DFT results

Crystal & Symmetry & System & Functional & Remark & Result & expt. \\
\hline
Co-Fe compound CoFe & Amm2 & -1.2% biaxial strain in the (100) plane & DFT-PBEsol & - & magnetic moment per atom 2.1 μ_B/atom & unstrained Fe0.5Co0.5 (Pm-3m): saturation moment per atom = 2.42 μB (magnetization) \\
SnPS3 & P21/c & +1.5% biaxial strain in the (001) plane & PBE0@PBE & - & computed band gap E_g 3.2 eV & - \\
Co-Pt-Ni compound CoPt2Ni & Cmmm & - & PET-OMat-S (machine-learned potential) & - & cell volume per atom 13 Å³ per atom & - \\
BaPI & Cc & +0.8% biaxial strain in the (010) plane & DFT-PBE & - & lowest zone-centre optic mode frequency (negative when imaginary) 30.53 cm⁻¹ & - \\
Cs2PbMgBr6 & Pmm2 & - & SevenNet-l3i5 (machine-learned potential) & - & cell volume per atom 39 Å³ per atom & - \\
tantalum niobium nitride (TaNbN2) & P-6m2 & +3.6% uniaxial strain along [1-100] & WC & - & cell volume per atom 11 Å³ per atom & - \\
potassium molybdenum fluoride (K3MoF6) & Fm-3m & at 5 GPa & DFT-PBEsol & doubtful & maximum site-projected spin moment 1.573 Bohr magnetons & - \\
Sc2SSeTe & - & 2D form & DFT-HSE06 & - & computed band gap E_g 1.8 eV & - \\
W4PI & P4mm & - & r2SCAN+rVV10 & - & DOS near E_F (about ±0.2 eV) 0.648 states/eV per atom & - \\
CsNa3V2F12 & P-4m2 & - & PBE+U & - & a 6.083 angstrom; unit cell dimension c 7.796 angstrom & - \\
titanium vanadium oxide (TiVO4) & P-42_1m & - & DFT-PBEsol & - & cell volume per atom 10 Å³ per atom & - \\
TiSiO4 & Pmma & +1.5% biaxial strain in the (001) plane & vdW-DF-cx & - & cell volume per atom 21 Å³ per atom & - \\